Calculated properties

According to GFN1-xTB (tight binding), 2H-WSe2 [P63/mmc] (+1% biaxial strain in the (0001) plane) has a cell volume per atom of 19.2 Å³/atom. When unstrained WSe2 (P63/mmc) is measured, the volume is 20.26 Å³/atom (diffraction).
At the DFT-PBEsol level, a sheet of Cu2Ga2SSe3 shows a formation enthalpy of -0.21 eV atom⁻¹.
At the DFT-PBEsol level, InAl2P2As [Imm2] shows a bulk modulus B of 75 GPa.
At the DFT-PBEsol level, a sheet of Mo3S4Te2 (+0.8% uniaxial strain along a shortest lattice vector) shows a strain-induced change in total energy of 0.605 meV atom⁻¹ and a uniaxial membrane stress (negative in compression) of 0.912 N/m.
At the LDA (VWN) level, a sheet of Fe2PCl shows a DOS within ~0.2 eV of E_F of 0.830 states/eV per atom, a spin polarization around the Fermi energy of -21.12 % and a maximum local spin moment of 1.967 μB.
At the HSE06@PBE level, AlTaO4 [Pc] shows a computed direct gap E_g,dir of 5.260 eV.
At the DFT-PBEsol level, K4HF3 [No. 123] shows a formation enthalpy of -2.09 eV atom⁻¹.
At the WC level, NiCu [No. 65] (at 9 GPa) shows a Fermi velocity averaged over the Fermi surface of 3.378 10⁵ m/s.
At the DFT-PBEsol level, Ca2OsH6 [No. 225] (+1% biaxial strain in the (110) plane) shows a softest optical mode frequency at q = 0 (negative if unstable) of 165.5 cm^-1.
At the rigid-ion Morse (force field) level, GeSi3O8 [C2] (-2.4% biaxial strain in the (001) plane) shows a strain-induced change in total energy of 2.537 meV atom⁻¹ and a mean in-plane stress (negative in compression) of -1.285 GPa.
At the PET-MAD-S 1.6 (machine-learned potential) level, SnSi3CGe3 [Cm] shows a bulk modulus B of 87 GPa.
According to DFT (LDA), BaPbZr2O6 [No. 25] has a bulk modulus B of 156 GPa.